Calculated properties

Crystal & Space group & Case & Functional & Remark & Result & experiment \\
\hline
Ru$_2$PtCuAl$_2$ & P4mm & - & PBE & not the ground state & density of states within about 0.2 eV of the Fermi level 0.589 states/eV per atom; spin polarisation near the Fermi level -1.88 %; largest spin moment on one atom 1.204 μB & - \\
CrBr$_3$ & R$\bar{3}$ & - & rVV10 & - & largest spin moment on one atom 2.767 μB & ordered moment 2.83 μB (rhombohedral BiI3 type, for Cr, polarized neutron diffraction) \\
Ti$_4$C$_3$N & Pm$\bar{3}$m & - & PBEsol & - & formation energy -1.19 eV/atom & - \\
Ni8Ge3Si5 & Cm & -2.4% uniaxial strain along [010] & PET-OMat-S (machine-learned potential) & - & volume 12.7 Å³/atom & - \\